Computed values

At the LDA level, AuGaTe2 (space group P3m1) (-1% biaxial strain in the (0001) plane) shows a lattice constant a of 4.348 Å, a lattice parameter c of 7.117 Å, a ρ of 7.437 g/cm3, an average nearest-neighbor distance of 2.628 Å, a shortest Te–X distance (X in the first shell) of 2.583 Å and a longest center-to-vertex distance in the Te coordination polyhedron of 2.727 Å.

Experimentally, Ni6MnO8 (Fm-3m) has a = 8.32 Å (diffraction). According to GGA-PBE, murdochite-type Ni6MnO8 (remark: not the ground state) has a lattice constant a of 8.397 Å, a ρ of 6.004 g/cm3 and an average nearest-neighbor distance of 2.011 Å.

At the GGA-PBEsol level, AgCu2Al (space group #44) (-2.4% uniaxial strain along [001]) shows a lattice constant a of 3.720 Å, a lattice parameter b of 3.820 Å, a lattice parameter c of 22.63 Å, a ρ of 8.115 g/cm3, an average nearest-neighbor distance of 2.603 Å and a shortest Ag–X distance (X in the first shell) of 2.653 Å.

Measurements on Cr3B4 (Immm) find a = 2.949, b = 2.992 Å (powder, X-ray diffraction, on the paper's own axes) and a density of 5.76 g/cm³ (theoretical density). According to GGA-PBEsol, Cr3B4 (space group #71) has a lattice constant a of 2.887 Å, a lattice parameter b of 2.923 Å, a lattice parameter c of 12.94 Å, a ρ of 6.059 g/cm3, an average nearest-neighbor distance of 1.914 Å and a shortest B–X distance (X in the first shell) of 1.720 Å.

According to GGA-PBE, Li2Ni3NbO8 (space group #186) has a lattice constant a of 5.820 Å, a lattice parameter c of 9.552 Å, a ρ of 4.870 g/cm3, an average nearest-neighbor distance of 1.900 Å, a shortest Ni–X distance (X in the first shell) of 1.888 Å and a longest center-to-vertex distance in the Ni coordination polyhedron of 2.060 Å.

When unstrained TaN (P-6m2) is measured, a = 2.94, c = 2.89 Å (single crystal, single-crystal XRD). When unstrained TaN (phase not stated) is measured, the density is 13800 kg/m³. According to GGA-PBEsol, theta-TaN (space group P-6m2) (-3% biaxial strain in the (0001) plane) has a lattice constant a of 2.838 Å, a lattice parameter c of 2.909 Å, a ρ of 15.95 g/cm3, an average nearest-neighbor distance of 2.191 Å, a shortest Ta–X distance (X in the first shell) of 2.191 Å and a longest center-to-vertex distance in the Ta coordination polyhedron of 2.191 Å.

At the GGA-PBEsol level, Fe3CoPtNi (space group #99) (+0.5% biaxial strain in the (001) plane) shows a lattice constant a of 2.654 Å, a lattice parameter c of 10.06 Å, a ρ of 11.26 g/cm3, an average nearest-neighbor distance of 2.474 Å, a shortest Ni–X distance (X in the first shell) of 2.464 Å and a longest center-to-vertex distance in the Ni coordination polyhedron of 2.654 Å.

According to GGA-PBE, Fe2Co4PbSi (space group R-3m) (-0.5% biaxial strain in the (0001) plane) has a lattice constant a of 4.020 Å, a lattice parameter c of 21.72 Å, a ρ of 9.550 g/cm3, an average nearest-neighbor distance of 2.385 Å, a shortest Si–X distance (X in the first shell) of 2.263 Å and a longest center-to-vertex distance in the Si coordination polyhedron of 2.433 Å.

At the GGA-PBEsol level, YScAl2O6 (space group #14) (at 5 GPa) shows a lattice constant a of 5.153 Å, a lattice parameter b of 5.166 Å, a lattice parameter c of 9.586 Å, a ρ of 4.305 g/cm3, an average nearest-neighbor distance of 1.835 Å and a shortest O–X distance (X in the first shell) of 1.749 Å.

When unstrained AlP (cubic, F-43m) is measured, the density is 2.4 g/cm³ (300 K). At the GGA-PBEsol level, 2H-AlP (+1% uniaxial strain along [11-20]) shows a lattice constant a of 3.861 Å, a lattice parameter c of 6.328 Å, a ρ of 2.341 g/cm3, an average nearest-neighbor distance of 2.367 Å, a shortest P–X distance (X in the first shell) of 2.367 Å and a longest center-to-vertex distance in the P coordination polyhedron of 2.377 Å.

According to GGA-PBEsol, TiCo2NiSi2 (space group #26) (+1.5% uniaxial strain along [100]) has a lattice constant a of 3.569 Å, a lattice parameter b of 7.507 Å, a lattice parameter c of 5.133 Å, a ρ of 6.777 g/cm3, an average nearest-neighbor distance of 2.346 Å and a shortest Ti–X distance (X in the first shell) of 2.489 Å.

At the GGA-PBEsol level, Ni2Pt2GeSi3 (space group #6) shows a lattice constant a of 5.873 Å, a lattice parameter b of 3.497 Å, a lattice parameter c of 10.70 Å, a ρ of 10.04 g/cm3, an average nearest-neighbor distance of 2.352 Å and a β (conventional cell) of 90.05 deg.

When MnAs2O6 (P-31m) is measured, a = 4.796, c = 4.692 Å (neutron powder diffraction). According to GGA-PBE, MnAs2O6 (space group #162) has a lattice constant a of 4.885 Å, a lattice parameter c of 4.737 Å, a ρ of 5.102 g/cm3 and an average nearest-neighbor distance of 1.908 Å.

In experiments on AlF3 (R-3c), a = 4.931, c = 12.446 Å (powder X-ray diffraction) and the density is 3.197 g/cm³ (293 K). According to GGA-PBEsol, rhombohedral AlF3 has a lattice constant a of 4.941 Å, a lattice parameter c of 12.58 Å, a ρ of 3.147 g/cm3 and an average nearest-neighbor distance of 1.818 Å.

According to PBE+D3(BJ), AuScCl4 (space group C2/m) has a lattice constant a of 11.71 Å, a lattice parameter b of 3.726 Å, a lattice parameter c of 7.190 Å, a ρ of 4.073 g/cm3, an average nearest-neighbor distance of 2.524 Å and a β (conventional cell) of 94.24 deg.

According to PBE+D3(BJ), Cd2Hg2Cl3I5 (space group #25) (+2% biaxial strain in the (001) plane) has a lattice constant a of 4.396 Å, a lattice parameter b of 4.475 Å, a lattice parameter c of 21.52 Å, a ρ of 5.360 g/cm3, an average nearest-neighbor distance of 2.709 Å and a shortest Cd–X distance (X in the first shell) of 2.528 Å.

According to GGA-PBEsol, W6Mo (space group #69) (+1.5% uniaxial strain along [010]) has a lattice constant a of 3.139 Å, a lattice parameter b of 4.516 Å, a lattice parameter c of 31.06 Å, a ρ of 18.09 g/cm3, an average nearest-neighbor distance of 2.715 Å and a shortest W–X distance (X in the first shell) of 2.708 Å.

As measured, unstrained GaN (2H, P63mc) has a = 3.19, c = 5.18 Å. As measured, unstrained GaN (P63mc) has a density of 6.095 g/cm³. According to GGA-PBE, hexagonal GaN (+1.5% biaxial strain in the (11-20) plane) has a lattice constant a of 3.247 Å, a lattice parameter c of 5.320 Å, a ρ of 5.793 g/cm3, an average nearest-neighbor distance of 1.976 Å, a shortest Ga–X distance (X in the first shell) of 1.976 Å and a longest center-to-vertex distance in the Ga coordination polyhedron of 1.996 Å.

According to GGA-PBEsol, Fe3Co3Pb2C2 (space group Pmmm) has a lattice constant a of 3.847 Å, a lattice parameter b of 3.863 Å, a lattice parameter c of 7.732 Å, a ρ of 11.31 g/cm3, an average nearest-neighbor distance of 2.087 Å and a shortest Fe–X distance (X in the first shell) of 1.923 Å.

At the GGA-PBE level, Mg3ZnO4 (space group #44) (+1% uniaxial strain along [100]) shows a lattice constant a of 3.550 Å, a lattice parameter b of 8.574 Å, a lattice parameter c of 6.036 Å, a ρ of 3.657 g/cm3, an average nearest-neighbor distance of 2.027 Å and a shortest Mg–X distance (X in the first shell) of 2.020 Å.

At the GGA-PBE level, Nb3Fe2CoB (space group Fd-3m) shows a lattice constant a of 11.55 Å.

Measurements on Ni2Ge (B8_1, P63/mmc) at ambient pressure find a = 3.934, c = 5.056 Å. At the r²SCAN level, Ni2Ge (space group #194) (at 6 GPa) shows a lattice constant a of 3.947 Å, a lattice parameter c of 4.975 Å, a ρ of 9.400 g/cm3, an average nearest-neighbor distance of 2.349 Å, a shortest Ni–X distance (X in the first shell) of 2.279 Å and a longest center-to-vertex distance in the Ni coordination polyhedron of 2.596 Å.

According to LDA, SrTiO2Se (space group #25) (at 5 GPa) has a lattice constant a of 3.814 Å, a lattice parameter b of 4.744 Å, a lattice parameter c of 4.306 Å, a ρ of 5.253 g/cm3, an average nearest-neighbor distance of 2.136 Å and a shortest O–X distance (X in the first shell) of 1.732 Å.

According to GGA-PBE, Ni6AlGe (space group #123) has a lattice constant a of 3.572 Å, a lattice parameter c of 7.148 Å, a ρ of 8.223 g/cm3, an average nearest-neighbor distance of 2.526 Å, a shortest Ge–X distance (X in the first shell) of 2.526 Å and a longest center-to-vertex distance in the Ge coordination polyhedron of 2.527 Å.

At the GGA-PBE level, Rb4NiBi2 (space group #20) shows a lattice constant a of 6.292 Å, a lattice parameter b of 11.19 Å and a lattice parameter c of 17.79 Å.

At the GGA-PBE level, Mn2FeGe (space group #40) (-1.5% uniaxial strain along [001]) shows a lattice constant a of 4.173 Å, a lattice parameter b of 8.991 Å, a lattice parameter c of 5.056 Å, a ρ of 8.346 g/cm3, an average nearest-neighbor distance of 2.468 Å and a shortest Mn–X distance (X in the first shell) of 2.431 Å.

According to GGA-PBEsol, LaTaO4 (space group #115) (at 2.5 GPa) has a lattice constant a of 3.591 Å, a lattice parameter c of 5.643 Å, a ρ of 8.759 g/cm3, an average nearest-neighbor distance of 2.157 Å and a La-site bond length averaged over the 8 nearest neighbours of 2.438 Å.

According to GGA-PBEsol, AgZn2GaO4 (space group #10) (+2.4% uniaxial strain along [001]) has a lattice constant a of 5.404 Å, a lattice parameter b of 2.953 Å, a lattice parameter c of 6.394 Å, a ρ of 6.857 g/cm3, an average nearest-neighbor distance of 2.011 Å and a shortest Ga–X distance (X in the first shell) of 1.971 Å.

According to GGA-PBE, Ta3Nb3Si4 (space group Amm2) (+0.8% biaxial strain in the (001) plane) has a lattice constant a of 3.549 Å, a lattice parameter b of 9.606 Å, a lattice parameter c of 9.460 Å, a ρ of 9.618 g/cm3, an average nearest-neighbor distance of 2.554 Å and a shortest Ta–X distance (X in the first shell) of 2.607 Å.

At the GGA-PBE level, Bi2RuFeO6 (space group R3) (-0.8% biaxial strain in the (0001) plane) shows a lattice constant a of 5.619 Å, a lattice parameter c of 14.02 Å, a ρ of 8.716 g/cm3, an average nearest-neighbor distance of 2.083 Å, a shortest Fe–X distance (X in the first shell) of 1.981 Å and a longest center-to-vertex distance in the Fe coordination polyhedron of 2.178 Å.

At the GGA-PBEsol level, TaSiC2 (space group #156) shows a lattice constant a of 3.204 Å, a lattice parameter c of 16.41 Å, a ρ of 7.958 g/cm3 and an average nearest-neighbor distance of 1.960 Å.

In the lab, unstrained AgCrO2 (delafossite type, R-3m) shows a density of 6.63 g/cm³. According to GGA-PBEsol, AgCrO2 (space group C2/m) (+1.5% biaxial strain in the (010) plane) has a lattice constant a of 5.058 Å, a lattice parameter b of 2.934 Å, a lattice parameter c of 6.528 Å, a ρ of 6.783 g/cm3, an average nearest-neighbor distance of 2.015 Å and a shortest Cr–X distance (X in the first shell) of 1.976 Å.